HSE03 predicts that Ti<sub>4</sub>Cr (space group I4/m, no. 87) has a calculated band gap of 0.00 eV.

DFT-HSE06 gives BaMgH<sub>2</sub>O<sub>2</sub>At<sub>2</sub> (space group Cm, no. 8) a calculated band gap of 3.22 eV.

DFT-r2SCAN predicts that Ba<sub>3</sub>GeO<sub>5</sub> (space group P-43m, no. 215) has a calculated band gap of 2.91 eV.

r²SCAN+rVV10 gives TaIrAl (space group Imma, no. 74) a calculated band gap of 0.00 eV.

HISS predicts that In2PSb (space group Cm) has a calculated band gap of 0.77 eV.

v2-sregTM gives GeSb<sub>4</sub>STe<sub>6</sub> (space group P-3m1, no. 164) a calculated band gap of 0.30 eV.

DFT-HSE06 gives In3GaAlAs5 (space group Imm2) (on the lattice of In3GaAlP5) a calculated band gap of 1.55 eV.

DFT-PBEsol predicts that Sr<sub>2</sub>SnO<sub>4</sub> (space group P2<sub>1</sub>/m, no. 11) has a calculated band gap of 2.50 eV. Experiment gives Sr2SnO4 (Cmce) an optical gap of 4.6 eV (roughly, at an unstated temperature, by optical absorption).

DFT (LDA) predicts that Sr<sub>2</sub>RhAuN (space group P4/mmm, no. 123) has a calculated band gap of 0.00 eV.

LAK gives KMgBiBr<sub>6</sub> (space group P312, no. 149) a calculated band gap of 3.88 eV.

DFT-HSE06 predicts that Hf<sub>2</sub>Zr<sub>2</sub>CN<sub>3</sub> (space group P4/mmm, no. 123) (same cell size and shape as Hf<sub>2</sub>Nb<sub>2</sub>CN<sub>3</sub>) has a calculated band gap of 0.00 eV.

DFT-PBEsol predicts that Sc2S2Se (space group Immm) has a calculated band gap of 1.02 eV.

HSE12s predicts that PbMn<sub>2</sub>O<sub>6</sub> (space group P-31m, no. 162) (remark: not the ground state) has a calculated band gap of 2.35 eV.

DFT-HSE06 gives Ni<sub>6</sub>InSn (space group P-6m2, no. 187) a calculated band gap of 0.00 eV.

B3PW91 predicts that wurtzite InP (space group P6<sub>3</sub>mc, no. 186) (uniaxial strain ∥ [1-100]: +1.5%, transverse dimensions constant) has a calculated band gap of 1.52 eV. Experimentally, InP (P63mc) has a band gap of 1.42 eV (nanostructure, 300 K, photoluminescence).

DFT-HSE06 predicts that RbScZnBr6 (space group P312) has a calculated band gap of 4.28 eV.

HSE12s gives Pd<sub>5</sub>Ge<sub>2</sub>Si<sub>3</sub> (space group P4/mmm, no. 123) a calculated band gap of 0.00 eV.

DD-r²SCANH predicts that InAl<sub>3</sub>PAs<sub>3</sub> (space group Pmm2, no. 25) (under uniaxial strain of -1% in the [010] direction) has a calculated band gap of 2.08 eV.

DFT-PBEsol predicts that LaTi2Ir3 (space group P4/mmm) has a calculated band gap of 0.00 eV.

DFT-HSE06 predicts that MoGe2 (space group Fddd) (remark: doubtful) has a calculated band gap of 0.21 eV. Measurements on MoGe2 (phase not stated) find a band gap of 0 eV (metallic, no gap).

DFT-PBEsol predicts that NbAu4 (space group I4/m) has a calculated band gap of 0.00 eV.

HSE12s predicts that BaGeO (space group R-3m, no. 166) (same cell size and shape as BaGeF) has a calculated band gap of 0.00 eV.

DFT-HSE06 predicts that InAl3As4 (space group P3m1) has a calculated band gap of 1.80 eV.

DFT (LDA) predicts that In<sub>2</sub>Al<sub>3</sub>PAs<sub>4</sub> (space group I-4m2, no. 119) (under +3.6% shear between [001] and [100]) has a calculated band gap of 0.91 eV.

r²SCAN0 gives Li<sub>2</sub>Ga<sub>2</sub>Se<sub>3</sub>Te (space group C2, no. 5) a calculated band gap of 3.85 eV.

HSEsol gives FePt<sub>2</sub>Ni (space group P4/mmm, no. 123) (under uniaxial strain of -1.5% in the [001] direction) a calculated band gap of 0.00 eV.

AM05 predicts that Pb<sub>4</sub>MgS<sub>5</sub> (space group R-3m, no. 166) has a calculated band gap of 0.25 eV.

DFT-HSE06 gives TiIrGe (space group P-6m2, no. 187) a calculated band gap of 0.00 eV. When TiIrGe (Pnma) is measured, the band gap is 0 eV (a metal, no gap).

WC+SOC predicts that TlI (space group Fm-3m, no. 225) has a calculated band gap of 1.81 eV. Experiment gives TlI (Cmcm) a band gap of 2.8 eV.

mBEEF gives SrVNO<sub>2</sub> (space group Ima2, no. 46) a calculated band gap of 1.67 eV.

DFT-HSE06 predicts that BaCu<sub>3</sub>O<sub>4</sub> (space group Cmmm, no. 65) (biaxially strained by +2% in the (010) plane) (remark: doubtful) has a calculated band gap of 2.65 eV.

LDA+SOC gives Al<sub>2</sub>TeSe<sub>4</sub> (space group I4/m, no. 87) (pressurized to 0.5 GPa) a calculated band gap of 1.25 eV.